orthorhombic HfGe₂ (Cmcm, No. 63), biaxially strained by -1.5% in the (001) plane by GGA-PBEsol → volume 17.1 Å³/atom [experimental value: unstrained HfGe2 (Cmcm): volume = 18.03 Å³/atom (diffraction)]
hexagonal H₄NF (P6₃mc, No. 186), 9 GPa by MS1 → volume 7.6 Å³/atom [experimental value: H4NF (P63mc) at ambient pressure: volume = 10.17 Å³/atom (diffraction)]
TiSiC2 (P-4m2), -1% uniaxial strain along [110] by GGA-PBEsol → volume 11.6 Å³/atom
monoclinic Li₂PbGeTe₃Se (Cm, No. 8) by GGA-PBEsol → volume 27.7 Å³/atom